Computed values

Compound & Symmetry & Theory & Remark & Result & experimental value \\
\hline
RbAuCl2 & I-42m & r2SCAN+rVV10 & - & formation energy -1.3 eV/atom & - \\
K2NiP2 & Cmcm & DFT-PBE & - & volume 26 Å³/atom & volume 24.76 Å³/atom (diffraction) \\
CsK2Ho(PO4)2 & P-3m1 & G0W0@r2SCAN, before the exciton & 4f levels left out & calculated band gap by G0W0, before the exciton 8.22 eV & - \\
zircon-type samarium arsenate & - & DFT (r2SCAN) & - & density 5.78 g/cm³; energy above competing phases -257 meV/atom & - \\